First-principles data

CuPdScMg in F-43m / LDA / electronic density of states near the Fermi level (within about 0.2 eV) 0.623 states/eV per atom / average vF 5.736 10⁵ m/s
Ir4PdPt3 in I4/mmm / PET-OMat-S (machine-learned potential) / heat of formation 0.1 eV atom⁻¹
GaNi2Mo in P4/mmm / GGA-PBEsol (remark: without LO-TO splitting) / maximum zone-center phonon frequency (no LO-TO splitting) 252 cm^-1
V2HfS4 in Imma / PBEsol+DMFT / largest screened d-shell local moment in the paramagnetic phase 2.852 μB / largest unscreened (instantaneous) d-shell local moment 3.025 μB
Pb3CdS3Se in R3m / SevenNet-0 (machine-learned potential) / atomic volume 34 Å³ per atom
CuRhCoTi in F-43m / r²SCAN / electronic density of states near the Fermi level (within about 0.2 eV) 0.846 states/eV per atom / average vF 2.417 10⁵ m/s / DOS spin polarization near EF -71.71 % / largest local spin magnetic moment μ_spin 1.304 μB
Mg2SeTe in R-3m, -2.4% biaxial strain parallel to (0001) / GGA-PBEsol / energy relative to the unstrained structure 10.95 meV/atom / half-trace of the in-plane stress tensor (compression negative) -3.068 GPa
GaPtLa2 in Amm2 / GGA-PBEsol / lowest optical-branch frequency at the BZ center (negative for an imaginary mode) 65.34 cm^-1
CdHOBr in P63mc, +4.5% biaxial strain in the (0001) plane / AM05 / mean high-frequency relative permittivity 4.324 / zero-frequency electronic refractive index (directional average) 2.079 / Δn (ne − no) -0.059
Ir3ZnGa2 in P4/mmm / HSE / heat of formation -0.6 eV atom⁻¹
Pb3Mg2S5 in R-3m / GGA-PBEsol (remark: doubtful: the gap is so narrow that the bands may be inverted) / electron effective mass 0.32 mₑ
PbSn3Ca2Te6 in C2 / HSE / E_mix (ref. CaPb2Te3 and CaSn2Te3, both Immm) 1.054 meV/atom
mohite (dicopper tin trisulfide), under uniaxial strain of -0.5% in the [001] direction / MACE-MPA-0+D3(BJ) (machine-learned potential) / atomic volume 19 Å³ per atom; vs experiment: unstrained Cu2SnS3 (Cc): volume 20.06 Å³/atom (293 K, diffraction)
RuWNbC3 in Cm / GGA-PBEsol (remark: without LO-TO splitting) / maximum zone-center phonon frequency (no LO-TO splitting) 684 cm^-1
CsBaSbBr6 in P312 / LDA (remark: doubtful: it relaxed to a cell whose proportions differ from the given one's by over 8%) / elastic-constant Debye temperature TD 88.08 K
Zn2Cd2BeSe5 in Imm2 / r²SCANh / computed direct band gap 2.195 eV
Sn4Cu in Ccce, under uniaxial strain of -2% in the [010] direction / r²SCAN (remark: doubtful) / energy relative to the unstrained structure 3.160 meV/atom
Zn2K3RbSe4 in Cm / GGA-PBEsol / low-frequency dielectric constant 9
Ag4Ti3Zr in P4mm / HISS / computed energy band gap 0.0 eV
titanium triselenide (TiSe3) in P2_1/m / vdW-DF3-opt2 (remark: doubtful: it includes the strain energy of another functional's geometry) / heat of formation -0.9 eV atom⁻¹
CaBaN12 in Pm / GGA-PBEsol / atomic volume 14 Å³ per atom
AlPd2TiSr in I-4m2, at the lattice parameters of SrScPd2Al / PBEsol+DMFT / largest screened d-shell local moment in the paramagnetic phase 0.691 μB / largest unscreened (instantaneous) d-shell local moment 1.768 μB / quasiparticle mass renormalisation 1.375
In3Te4 in R-3m, +1.5% uniaxial strain along [1-100] / HSE06+D3(BJ) / computed energy band gap 0.0 eV
Al2SeSH2 in P1 / optB88-vdW / heat of formation -0.7 eV atom⁻¹